PtZrSi4 (Amm2, No. 38) was studied in PBEsol, where its longest Zr–neighbour distance in the first coordination sphere equals 2.822 Å. Sr2ZrHfO6 (Pmm2) was studied in PBEsol, where its density ρ equals 6.427 g/cm3, its average nearest-neighbor distance ⟨dNN⟩ equals 2.166 Å, its lattice parameter a equals 4.105 Å, its lattice parameter b equals 8.215 Å, its c-axis length equals 4.145 Å and its mean distance between the hafnium site and the 5 closest atoms equals 2.044 Å. WNb3STe7 (Pm) was studied in r2SCAN+rVV10, where its mean distance between the niobium site and the 8 closest atoms equals 2.843 Å. Within PBE, TaInSr2N4 (C2/m, No. 12) is found to have a density ρ of 7.559 g/cm3, an average nearest-neighbor distance ⟨dNN⟩ of 2.292 Å, a lattice parameter a of 11.73 Å, a lattice parameter b of 3.322 Å, a c-axis length of 6.015 Å and a β (conventional cell) of 99.04 degrees. Within GLLB-SC, GeSi2O6 (C222, No. 21) (remark: doubtful) is found to have a directionally averaged hole effective mass (harmonic mean) of 3.556 mₑ. Ge2Y2O5 (P-3m1, No. 164) was studied in rev-vdW-DF2, where its directionally averaged hole effective mass (harmonic mean) equals 1.619 mₑ. Within PBE, Nb2S5 (P2/m, No. 10) is found to have an electronic DOS g(EF) of 0.729 states/eV per atom and an energy difference ΔE with respect to the C2/m phase of 57.88 meV per atom. copper(I) gallium oxide (P3m1, No. 156) was studied in SevenNet-0 (machine-learned potential) (remark: without LO-TO splitting), where its highest-frequency Γ mode without LO–TO splitting equals 563 cm^-1. When CuGaO2 (rhombohedral delafossite, R-3m) is measured, the highest zone-centre phonon is 729 cm⁻¹ (Raman spectroscopy).